DFT results

crystal; space group; system; method; result; expt.
Au2 Se4 Si1 Zn1; No. 31; [001] axis strained uniaxially by -1%; PBEsol+D3(BJ); theoretical lowest direct bandgap 0.945 eV; -
Ti₅Pt₃Ni₂Ge₅ (titanium platinum nickel germanide); No. 5; under an applied pressure of 15 GPa; DFT (r2SCAN); theoretical lowest direct bandgap 0.990 eV; -
bismuth oxyselenide (Bi₂O₂Se); No. 139; -2.4% [100] uniaxial strain, lateral dimensions fixed; hybrid DFT (HSE06); "theoretical lowest direct bandgap 2.265 eV; harmonic average of the effective mass of holes over crystal directions 0.450 m_0; E_strain 6.290 meV per atom; tension-positive uniaxial stress -4.367 GPa"; unstrained Bi2O2Se (I4/mmm): hole mass = 0.3 m_e (single crystal, transverse, ARPES)
LaLuAl₂O₆ (lanthanum lutetium aluminum oxide); No. 123; under an applied pressure of 6 GPa; vdW-DF2; theoretical lowest direct bandgap 3.803 eV; -
Hg2 Mg2 S1 Se3; No. 156; -; hybrid DFT (HSE06); "theoretical lowest direct bandgap 1.016 eV; arithmetic mean of the Voigt and Reuss shear moduli 17.02 GPa; aggregate Young's modulus Y (VRH) 46.03 GPa; C11 76.35 GPa; C12 43.76 GPa; C13 35.69 GPa"; -
Mg1 S3 Si1; No. 15; -; B3PW91; theoretical lowest direct bandgap 3.524 eV; -
Zn₂TaN₃ (zinc tantalum nitride); No. 12; -; hybrid DFT (HSE06); theoretical lowest direct bandgap 2.079 eV; -
barium platinate (BaPtO₃); No. 63; -; r2SCANh; theoretical lowest direct bandgap 2.044 eV; -
BeCuGaSe3; Cc; -; TPSS; theoretical lowest direct bandgap 1.073 eV; -
Ga1 O3 Si1; No. 162; [11̄00], [0001] shear strain component = +1.5%; HSE12; theoretical lowest direct bandgap 5.865 eV; -
WSe2; P-6m2; -; mTASK; theoretical lowest direct bandgap 1.716 eV; WSe2 (P63/mmc): smallest direct gap = 1.62 eV (300 K, piezoreflectance)
S1 Te1 Ti1; No. 156; ε_biax = +3.6% in the (0001) plane; HSE06+D3(BJ); theoretical lowest direct bandgap 0.390 eV; -
Pb₂LaTaO₆ (lead lanthanum tantalum oxide); No. 148; -; hybrid DFT (HSE06); "theoretical lowest direct bandgap 3.964 eV; arithmetic mean of the Voigt and Reuss shear moduli 40.06 GPa; aggregate Young's modulus Y (VRH) 105.4 GPa; C11 154.3 GPa; C12 89.80 GPa; C13 58.06 GPa"; -
lithium phosphate (Li₃PO₄); No. 121; -; DFT (r2SCAN); theoretical lowest direct bandgap 7.507 eV; Li3PO4 (Pnma): optical gap = 8.16 eV (single crystal, 293 K, optical absorption edge at K = 100 cm-1)
C₁₂H₈AgN₅O₃; No. 5; under an applied pressure of 3 GPa; HISS+SOC; theoretical lowest direct bandgap 3.488 eV; -
Na2 Si1 Te4 Zn1; No. 82; -; B3LYP; theoretical lowest direct bandgap 2.934 eV; -